Simulation summary

1. Mg3ZnSeS2Te in Fmm2: HSE06 hybrid DFT V/N 25 Å^3/atom
2. Co2Pt2NiAl in C2/m, +3% uniaxial strain along [001]: GGA-PBEsol length of lattice vector a 8.265 Å, lattice parameter b 3.627 Å, length of lattice vector c 5.372 Å, crystal density 13.01 g/cc, average nearest-neighbor distance 2.550 Å, minimum distance from Al to its nearest neighbors 2.537 Å
3. Ba2Bi2O7 in C2/m: GGA-PBEsol (remark: doubtful) hole eff. mass (directional harmonic avg.) 2.344 mₑ
4. Heusler NbCo2Al in Fm-3m, at 4 GPa: PET-OMat-S (machine-learned potential) V/N 13 Å^3/atom
5. PdS in P63/mmc: DFT-LDA lowest optical phonon frequency at Γ (imaginary shown as negative) 97.33 cm-1
6. SrMn3O4 (strontium manganese oxide) in P4/mmm: MACE-MPA-0 (machine-learned potential) isotropic shear modulus μ (Hill approximation) 36.82 GPa, VRH Young's modulus 94.84 GPa, elastic modulus C11 265.5 GPa, elastic modulus C12 59.82 GPa, elastic modulus C13 15.18 GPa, elastic modulus C33 81.53 GPa
7. Mg3Al2O6 (magnesium aluminum oxide) in R3m: HSE06 hybrid DFT calculated bandgap 5.4 eV
8. Lu3NiGa2Al3 in P-62m: GGA-PBEsol density of states N(E) averaged over approximately E_F ± 0.2 eV 0.272 states/eV per atom
9. Sc-Pt-Cd compound ScPt2Cd in P4/mmm: GGA-PBEsol lowest optical phonon frequency at Γ (imaginary shown as negative) 99.60 cm-1
10. C26H26Br2N2S3 in P-1: HISS calculated smallest direct gap 1.701 eV
11. scheelite-type CaMoO4, (100) plane strained biaxially by +0.8%: BEEF-vdW calculated smallest direct gap 3.390 eV [observed: unstrained CaMoO4 (tetragonal scheelite, I41/a): band gap = 3.79 eV (powder, UV-vis diffuse reflectance)]
12. Nb2RuIrO8 (niobium ruthenium iridium oxide) in Imm2: HSE06 hybrid DFT magnetization M 0.1 Bohr magnetons per atom